B2 YMg (Pm-3m) | r2SCAN+D3 | mean atomic volume: 27.2 Å³ per atom [experiment: volume = 27.37 Å³/atom (diffraction)]
CuInTe2 (I-42d) | revPBE | mean atomic volume: 32.2 Å³ per atom [experiment: volume = 29.33 Å³/atom (diffraction)]
SrO2 (I4/mmm) | GGA-PBEsol | mean atomic volume: 13.6 Å³ per atom [experiment: volume = 13.76 Å³/atom (diffraction)]
Ba3Gd2P4S16 (Pbcn) | vdW-DF3-opt2 | mean atomic volume: 24.5 Å³ per atom [experiment: volume = 24.87 Å³/atom (293 K, diffraction)]